{"formula": "hexagonal ScAl3C3", "sg": "P6_3/mmc", "case": "+0.5% axial strain in the [0001] direction", "xc": "PBEsol", "lattice constant a [Å]": 3.342, "lattice constant c [Å]": 16.73, "density [g/cm³]": 3.324, "mean distance to the nearest neighbour [Å]": 2.062, "shortest distance from C to its first shell of neighbours [Å]": 1.930, "longest distance from C to its first shell of neighbours [Å]": 2.058, "experiment": "unstrained ScAl3C3 (P63/mmc): a = 3.355, c = 16.776 Å"}
{"formula": "tetragonal MgSnO2", "sg": "P4/nmm", "xc": "r2SCAN+rVV10", "lattice constant a [Å]": 3.901, "lattice constant c [Å]": 8.931, "density [g/cm³]": 4.277, "mean distance to the nearest neighbour [Å]": 2.103}
{"formula": "tetragonal ordered Sn0.5Si0.5C", "sg": "P-4m2", "xc": "PBE", "volume [Å³ per atom]": 13.2}
{"formula": "tetragonal ordered Sn0.1Si0.4Ge0.5", "sg": "I-4m2", "xc": "GFN1-xTB (tight binding)", "calculated smallest direct gap [eV]": 0.275}
{"formula": "hexagonal HfC", "sg": "P6_3mc", "case": "biaxially strained by -1.5% in the (0001) plane", "xc": "r2SCAN", "remark": "without LO-TO splitting", "highest zone-center phonon frequency [cm⁻¹]": 688}
{"formula": "Sr2CuO2Br", "sg": "R-3m", "xc": "revTPSS", "remark": "doubtful: it includes the strain energy of another functional's geometry", "formation energy [eV per atom]": -2.06}
{"formula": "orthorhombic ordered Sn0.75Si0.25O2", "sg": "Cmmm", "case": "pressure: 15 GPa", "xc": "LDA", "mean electron effective mass [electron masses]": 0.26}
{"formula": "cubic perovskite SrNbO3", "xc": "AM05", "remark": "doubtful", "density of states within about 0.2 eV of the Fermi level [states/eV per atom]": 0.237}
{"formula": "FeSnAs2O8", "sg": "C2/m", "xc": "r2SCAN", "net magnetic moment [μB per atom]": 0.34}
{"formula": "WMoS3Se", "sg": "P3m1", "case": "-4.5% uniaxial strain along [0001], other dimensions held", "xc": "GFN1-xTB (tight binding)", "remark": "doubtful: it relaxed to a cell whose proportions differ from the given one's by over 8%", "energy relative to the unstrained cell [meV/atom]": 13.18, "uniaxial stress, positive in tension [GPa]": -6.075}
{"formula": "monoclinic ordered Cd0.75Zn0.25Te", "sg": "Cm", "case": "biaxially strained by +3% in the (001) plane", "xc": "PBEsol", "mean electron effective mass [electron masses]": 0.06}
{"formula": "CsPtGe3", "sg": "I4mm", "xc": "PET-OMat-S (machine-learned potential)", "volume [Å³ per atom]": 23.8}
{"formula": "trigonal ordered Mg0.125Zn0.875S0.75Se0.25", "sg": "P3m1", "case": "under biaxial strain of +3% in the (0001) plane, other dimensions fixed", "xc": "r2SCAN", "hole mass (harmonic mean over directions) [m_e]": 0.463, "energy relative to the unstrained cell [meV/atom]": 18.20, "mean in-plane stress, positive in tension [GPa]": 4.536}
{"formula": "hexagonal K5AgSe3", "sg": "P-62m", "xc": "PBEsol", "lowest optical phonon at the zone centre (negative if imaginary) [cm⁻¹]": 24.23}
{"formula": "monoclinic ScNbCl8", "sg": "P2", "xc": "SevenNet-l3i5+D3(BJ) (machine-learned potential)", "volume [Å³ per atom]": 26.6}
{"formula": "tetragonal Bi2RuAlO6", "sg": "I4/m", "xc": "LDA", "density of states within about 0.2 eV of the Fermi level [states/eV per atom]": 0.521, "spin polarisation near the Fermi level [%]": -55.74, "largest spin moment on one atom [μB]": 0.615}
{"formula": "B2NP", "sg": "P-6m2", "case": "at 4.5 GPa", "xc": "vdW-DF", "calculated band gap [eV]": 0.60}
{"formula": "rhombohedral MnFe2Al", "sg": "R-3m", "case": "biaxially strained by -2% in the (11-20) plane", "xc": "LDA", "largest spin moment on one atom [μB]": 1.889, "energy relative to the unstrained cell [meV/atom]": 14.72, "mean in-plane stress, positive in tension [GPa]": -11.47}
{"formula": "Mg3Zn2CdO6", "sg": "Pm", "case": "-1.6% uniaxial strain along [010]", "xc": "PBEsol", "energy relative to the unstrained cell [meV/atom]": 1.117, "uniaxial stress, positive in tension [GPa]": -1.716}
{"formula": "cubic ZrO2", "xc": "r2SCAN", "volume [Å³ per atom]": 11.0, "experiment": "volume = 11.34 Å³/atom (diffraction)"}
{"formula": "MnIrIn2", "sg": "Fm-3m", "case": "at 3 GPa", "xc": "PBE", "remark": "doubtful", "density of states within about 0.2 eV of the Fermi level [states/eV per atom]": 0.603, "spin polarisation near the Fermi level [%]": -33.88}
{"formula": "Ba2ZrPbO6", "sg": "P4/mmm", "xc": "WC", "remark": "doubtful", "hole mass (harmonic mean over directions) [m_e]": 1.166}
{"formula": "TiSiO4", "sg": "P2", "xc": "PBE", "remark": "doubtful", "hole mass (harmonic mean over directions) [m_e]": 2.268}
{"formula": "trigonal MgGeN2", "sg": "P3m1", "xc": "PBE0", "calculated smallest direct gap [eV]": 2.155, "experiment": "MgGeN2 (Pna21): band gap = 4.28 eV (film, optical transmittance)"}
{"formula": "trigonal ordered In0.5Ga0.5P0.5As0.5", "sg": "P3m1", "case": "under biaxial strain of +1% in the (11-20) plane, other dimensions fixed", "xc": "PET-OMat-S+D3(BJ) (machine-learned potential)", "energy relative to the unstrained cell [meV/atom]": 2.246, "mean in-plane stress, positive in tension [GPa]": 1.472}
{"formula": "rhombohedral Zn3GeO4", "sg": "R3m", "xc": "HSE06", "calculated band gap [eV]": 1.34}
{"formula": "Nb3TiO8", "sg": "Cmmm", "xc": "PBE", "lattice constant a [Å]": 6.818, "lattice constant b [Å]": 6.908, "lattice constant c [Å]": 5.947, "density [g/cm³]": 5.390, "mean distance to the nearest neighbour [Å]": 2.011, "shortest distance from Ti to its first shell of neighbours [Å]": 1.964}
{"formula": "monoclinic VMnAg5", "sg": "Cm", "xc": "PET-OMat-S (machine-learned potential)", "remark": "not the ground state", "formation energy [eV per atom]": 0.24}
{"formula": "B1 VC", "xc": "PBE", "remark": "without LO-TO splitting", "highest zone-center phonon frequency [cm⁻¹]": 544}
{"formula": "rhombohedral NiMn2SnO6", "sg": "R3", "case": "biaxially strained by +3% in the (0001) plane", "xc": "MACE-MPA-0 (machine-learned potential)", "volume [Å³ per atom]": 11.4}
{"formula": "Mo2SeTe3", "sg": "P3m1", "case": "+0.5% biaxial strain in the (0001) plane", "xc": "rev-vdW-DF2", "volume [Å³ per atom]": 24.5}
{"formula": "Sn2S3Se", "sg": "Pmc21", "xc": "PBE+D3(BJ)", "lattice constant a [Å]": 3.710, "lattice constant b [Å]": 6.416, "lattice constant c [Å]": 11.82, "density [g/cm³]": 4.870, "mean distance to the nearest neighbour [Å]": 2.606, "shortest distance from S to its first shell of neighbours [Å]": 2.580}